Simulation summary

At the the study of adsorption in HSE06 (starting from r²SCAN's structures) level, an orthorhombic TiSnSb(011) slab (space group Fddd) shows a H adsorption energy (HSE06) of -0.03 eV. According to r²SCAN+rVV10, a tetragonal Be2SnSiAs4(114) slab (space group I-4) (remark: may be polar) has a surface energy γ of 1.12 J/m^2. As measured, MnFeB2 (alloy, Pnma) has a saturation moment per atom of 0.6816 μB (magnetometry). According to r2SCAN meta-GGA, orthorhombic MnFeB2 (space group Pmc21) has a magnetization M of 1.09 Bohr magnetons per atom. At the r2SCAN meta-GGA level, HfRhBi (space group F-43m) shows an average volume per atom of 21.6 Å³ per atom.